First-principles data

rVV10 predicts that rhombohedral dibismuth triselenide has a longitudinal sound velocity of 3.02 km/s, a transverse sound velocity of 1.72 km/s and a characteristic Debye temperature Θ of 177 K. Experimentally, it has a Debye temperature of 182 K (calorimetric, low-temperature specific heat).

revPBE gives alpha-tetraphosphorus trisulfide in Pnma (remark: it relaxed far from the starting structure) a cell parameter a of 13.920 Å, a b of 13.046 Å and a lattice constant c of 18.388 Å. In the lab, P4S3 (Pnma) shows a = 10.456, b = 9.548, c = 13.625 Å (diffraction, on the paper's own axes).

revPBE predicts that barium diazide (Ba(N3)2) in P2_1/m (remark: of the electrons alone, at long wavelengths) has a RI of 1.69 and a birefringence of 0.311.

LAK predicts that Pd3Li2B in P4_332 has an average volume per atom of 13.7 Å³ per atom. Measurements on it find a volume of 12.83 Å³/atom (diffraction).

r2SCAN0 predicts that yttrium vanadate (YVO4) in I4_1/amd (remark: the highest of several in any direction) has an ω_LO(q → 0) of 1014 1/cm.

r2SCAN+D4 gives In2Eu3P4 in Pnnm an average volume per atom of 24.9 Å³ per atom. In the lab, In2Eu3P4 (Pnnm) shows a volume of 25.59 Å³/atom (90 K, diffraction).

CAM-B3LYP gives tetragonal thallium monosulfide in I4/mcm (structure relaxed with r2SCAN+rVV10) a theoretical minimum direct energy gap of 4.00 eV. Measurements on TlS (TlS II, α-NaFeO2 type, R-3m) find an optical gap of 1.0 eV (298 K, metastable high-pressure phase, measured at ambient pressure; approximate, ±0.1 eV, optical absorption).

HSEsol predicts that luberoite (Pt5Se4) has an average volume per atom of 18.0 Å³ per atom. Experimentally, it has a volume of 18.35 Å³/atom (diffraction).